As measured, BaNb2O6 (P21/c) has a volume of 13.86 Å³/atom (diffraction). r2SCAN+rVV10 gives barium metaniobate (No. 51) a V/N of 14 A^3/atom.